First-principles data

Sm2PaPO4 in R-3m by r2SCAN → heat of formation -3.42 eV atom⁻¹
ScNi2Ge2Si in I4/mmm by r2SCAN → heat of formation -0.57 eV atom⁻¹
(111)-oriented CsPdTe surface in C2/m by r²SCAN+rVV10 → surface energy σ 0.35 J m-2
LaCuSe2 in P21/c by r2SCAN → atomic volume 23.4 Å^3/atom [experiment: volume = 23.06 Å³/atom (diffraction)]
(21-1)-oriented Pd2CuAg7 surface in Pm by RPBE → RPBE ΔE_ads(*H) -0.11 eV
Ca3Cu2Si2 in Immm by r2SCAN → atomic volume 22.9 Å^3/atom
Pt2CuGa in P4/mmm by r2SCAN → atomic volume 14.0 Å^3/atom
BaNH in P4/nmm by r²SCAN+rVV10 → atomic volume 18.1 Å^3/atom
ZnSnF4 in P213 by r2SCAN → volumetric mass density 4.64 g/cc, energy relative to the most stable decomposition products 70 meV/atom, E_coh per atom 3.80 eV atom⁻¹
DyCoRu2B2 in Cmmm, (010) surface by RPBE → RPBE ΔE_ads(*N) -1.55 eV
zircon (ZrSiO4) by r2SCAN → STH binding energy 0.33 eV, depth of the in-gap state of the self-trapped hole 1.28 eV
KLaPt4 in P63mc by r²SCAN+rVV10 → volumetric mass density 13.60 g/cc, E_coh per atom 5.66 eV atom⁻¹, density of states at the Fermi level 0.296 per eV per atom
antiperovskite Co3ZnC by PBE → largest atomic magnetic moment 0.38 μ_B, μ_0M 0.24 T, magnitude of the spin polarization at the Fermi level 68 %, magnetic energy difference ΔE = E_other − E_FM (lowest-energy other order) 9 meV per magnetic atom
crystal of GaAs with zinc doping of 10^19.91 per cm³, thermally annealed at 350 °C following 900 °C growth at anion share 0.6 under hydrogen at 10^−3 bar by HSE (33% exact exchange) defect energies in mass action → log10 of the free hole concentration p in cm⁻³ 19.91, base-10 logarithm of the compensating charge per cubic centimeter 17, dopant chemical potential relative to saturation -0.126 eV
SiC: 4H-SiC with 3 C and 1 H added, and 1 Si removed, in charge state +1, structure d67474 by our DFT code (PBEsol) → ΔE vs. initial structure -9.03 eV
MgZn3Se3Te on −0.3%-strained In2PAs (cation first, with As–Zn pairs) by HSE06 with PBE spin-orbit shift and PBE potential alignment (remark: positive if it keeps its carrier in the second material) → CB offset 0.312 eV
B2 NaF by TASK → computed TASK band gap indirectness (E_dir − E_g) 0.31 eV
NaTeF5 in Cm, gap: HSE06, wavelength: 589, thickness: 500 by an independent-particle absorption spectrum (r²SCAN, shifted to HSE06's gap) → computed absorption onset offset E_onset − E_g 0.45 eV, refractive index at 589 nm 1.53, birefringence (λ = 589 nm) 0.105
(0001)-oriented ilmenite-type ZnSnO3 surface in R-3 by r²SCAN+rVV10 → semilocal ionisation potential IP = E_vac − E_V 7.04 eV, CBM depth below vacuum (semi-local functional) 4.84 eV
Ca(N3)2 in Fddd by r²SCAN+U, at the ground state's structure → estimated energy gap from the Eu²⁺ 5d level to the bottom of the conduction band 0.44 eV
50% WSe2-alloyed WS2:Nb (N_Nb = 10^19.6 cm⁻³, T_growth = 900 °C, anion share = 0.7) by VASP (PBEsol with hybrid band edges) → log10 of the free hole concentration p in cm⁻³ 18.58, dopant chemical potential relative to saturation -0.549 eV
K3Bi4Te8 in P-3m1, compare: mixture by LDA → LDA equilibrium volume 34.05 Å^3/atom, energy of formation ΔE_f (DFT-LDA) -0.485 eV atom⁻¹
RbLiF2 in C2/c by r2SCAN → computed band gap 7.31 eV
Ca2P2Se6 in R-3 by r2SCAN → volumetric mass density 3.62 g/cc, energy relative to the most stable decomposition products 33 meV/atom, E_coh per atom 3.63 eV atom⁻¹